Simulation summary

sodium niobate (NaNbO₃) in No. 227 by DFT-r2SCAN -> calculated least direct gap 3.49 eV; vs experimental value: NaNbO3 (Pbcm): smallest direct gap = 4.45 eV (295 K, spectroscopic ellipsometry)
NaSrCuC₄ in No. 160 by DD-r2SCANH with spin-orbit coupling -> excess of the least direct gap over the band gap by DD-r2SCANH 0.10 eV